DFT results

## α-O3W [P4/nmm, tetragonal], -1.6% equibiaxial strain in (001)
WC results
remark: without LO-TO splitting
highest-frequency Γ mode without LO–TO splitting: 1101 1/cm

## GeLi8O6 [P6_3cm, hexagonal]
PET-OMat-S (machine-learned potential) results
VRH shear modulus G: 51.18 GPa
Young's modulus E in the Hill approximation: 124.8 GPa
stiffness matrix element C11: 138.8 GPa
stiffness matrix element C12: 42.57 GPa
stiffness matrix element C13: 42.78 GPa
stiffness matrix element C33: 133.9 GPa

## perovskite F3KZn [Pm-3m, cubic]
DFT (PBEsol) results
volume: 13.3 Å^3/atom
observed: volume 13.29 Å³/atom (diffraction)

## Na2O4SiZn [Pc, monoclinic], -2.4% equibiaxial strain in (001)
DFT (r2SCAN) results
cell parameter a: 5.104 Å
lattice parameter b: 5.316 Å
c-axis lattice parameter: 8.826 Å
crystal density: 3.458 g/cm3
mean NN distance: 1.831 Å
distance from silicon to the closest atom in its first coordination shell: 1.634 Å
observed: Na2O4SiZn (Pc): a = 5.24 Å (diffraction, on the paper's own axes); unstrained Na2O4SiZn (Pc): density 3.4 g/cm³ (single crystal)